Crystal	Space group	System	Method	Remark	Volume [Å³/atom]	experiment
beta-Lu$_2$Si$_2$O$_7$	-	at 4.5 GPa	r²SCAN	-	12.2	Lu2Si2O7 (C2/m) at ambient pressure: volume 12.51 Å³/atom (293 K, diffraction)
Ba$_2$Ca$_2$SbBiSe	I4mm	-	HSE	-	37.7	-
Ga2B4N5P	P3m1	-	rev-vdW-DF2	-	11.5	-
Al3NbW2Ag2	Pmm2	at 3 GPa	r²SCAN+D3(BJ)	-	15.6	-
Zr4N2O5	I4cm	-	r²SCAN	-	12.0	-
cubic PbBaO$_3$	-	-	GGA-PBEsol	-	15.7	PbBaO3 (C2/m): volume 15.47 Å³/atom (diffraction)
MnMgSi	P4/nmm	+2.4% uniaxial strain along [001]	r²SCAN	doubtful	16.0	-
Al$_7$Ti	Fm$\bar{3}$m	+2% biaxial strain in the (001) plane	HSE	-	16.3	-